Calculated properties

chalcopyrite ZnSiSb2 by DD-RSH-CAM with spin-orbit coupling => calculated bandgap 0.9 eV
Ga2TeSe2 (I41md) by HSE06+D3 => calculated bandgap 2.4 eV
B2 YCu by DFT (PBE) => calculated bandgap 0.0 eV [lab value: band gap = 0 eV (B2 (CsCl type), a metal, no gap)]
ordered ZnTe0.2Se0.8 (R3m) by HSE06 hybrid DFT => calculated bandgap 1.5 eV
zircon-type scandium phosphate by DD-r²SCANH => calculated bandgap 8.2 eV [lab value: optical gap = 7.5 eV (powder, exciton peak in VUV luminescence excitation spectrum)]
GaAlO3 (Pna21) by HSE06 hybrid DFT => calculated bandgap 5.3 eV [lab value: GaAlO3 (alloy, R-3c): band gap = 6.45 eV (film, XPS energy-loss onset)]
CsLiWO4 (cesium lithium tungstate) (C2221) by DD-r²SCANH with spin-orbit coupling => calculated bandgap 8.5 eV
CdBeTe2 (I-42d) by HSE06 hybrid DFT => calculated bandgap 2.7 eV
Rh4Hg2B3 (Pmm2) by r²SCAN+rVV10 => calculated bandgap 0.0 eV
La2ThTe3 (Immm) by r²SCAN+rVV10 => calculated bandgap 0.0 eV
ordered Ge0.75Si0.25O2 (P3221) by HSE06 hybrid DFT => calculated bandgap 5.8 eV
NaZnAsO4 (P63) by HSE06+D3 => calculated bandgap 5.1 eV